crystal, space group, method, remark, maximum zone-center phonon frequency (no LO-TO splitting) [cm⁻¹], experiment
Tl3In3TeS2, P31m, r2SCAN+rVV10, without LO-TO splitting, 207, -
NaAlBr4, I41/a, r2SCAN+rVV10, without LO-TO splitting, 395, -
KLiF2, Pbca, r2SCAN+rVV10, without LO-TO splitting, 622, -
CaGa2P2, P63/mmc, r2SCAN+rVV10, without LO-TO splitting, 336, -
TlNbCl6, C2/c, r2SCAN+rVV10, without LO-TO splitting, 383, -
RbNbB2O6, Cc, r²SCAN, without LO-TO splitting, 1432, -
LiPbCl3, R3c, r2SCAN+rVV10, without LO-TO splitting, 289, -
CsSnTaS5, P1, r2SCAN+rVV10, without LO-TO splitting, 447, -
K2UO4, I4/mmm, r2SCAN+rVV10, without LO-TO splitting, 691, -
KNa2B3O6, C2/c, r²SCAN, without LO-TO splitting, 1565, -
KTlCl2, Fm-3m, r²SCAN, without LO-TO splitting, 137, -
cubic K2Sn2O3, -, r2SCAN+rVV10, without LO-TO splitting, 661, -
AuPO4, C2/c, r²SCAN, without LO-TO splitting, 1094, -
CsBr3, Pnma, r2SCAN+rVV10, without LO-TO splitting, 210, -
SrS4O13, P1, r2SCAN+rVV10, without LO-TO splitting, 1468, -
Y5As2O10(N3), C2/m, r2SCAN+rVV10, without LO-TO splitting, 2219, -
NaYMgSb2, P3m1, r2SCAN+rVV10, without LO-TO splitting, 226, -
Zr(OH)2F2·5H2O, P-1, r2SCAN+rVV10, without LO-TO splitting, 3756, -
CsBiNb2O7, Pmc21, HSE06, without LO-TO splitting, 973, -
Sr3Ga2N4, Pnna, r²SCAN, without LO-TO splitting, 641, -
CdInGaTe4, I-4, r2SCAN+rVV10, without LO-TO splitting, 214, -
Ba2HfWO7, Ama2, r2SCAN+rVV10, without LO-TO splitting, 879, -
Na2LiB3O6, C2/c, r²SCAN, without LO-TO splitting, 1583, -
KVBr6, C2/c, r2SCAN+rVV10, without LO-TO splitting, 277, -
NaLi3SiO4, P42, r²SCAN, without LO-TO splitting, 953, -
LuAsO4, I41/amd, r²SCAN, without LO-TO splitting, 890, highest zone-centre phonon = 905 cm⁻¹ (polarised Raman)
PbPd(CN)4, P2/c, r2SCAN+rVV10, without LO-TO splitting, 2226, -
AgSbP2S6, R-3, r²SCAN, without LO-TO splitting, 557, -
KPbLaCl6, P-6, r2SCAN+rVV10, without LO-TO splitting, 253, -
LiRaCl3, I4/mcm, r²SCAN, without LO-TO splitting, 317, -
Sb3O3(BO3), P63/m, r²SCAN, without LO-TO splitting, 1294, -
InSiTe3, P-31m, r2SCAN+rVV10, without LO-TO splitting, 488, -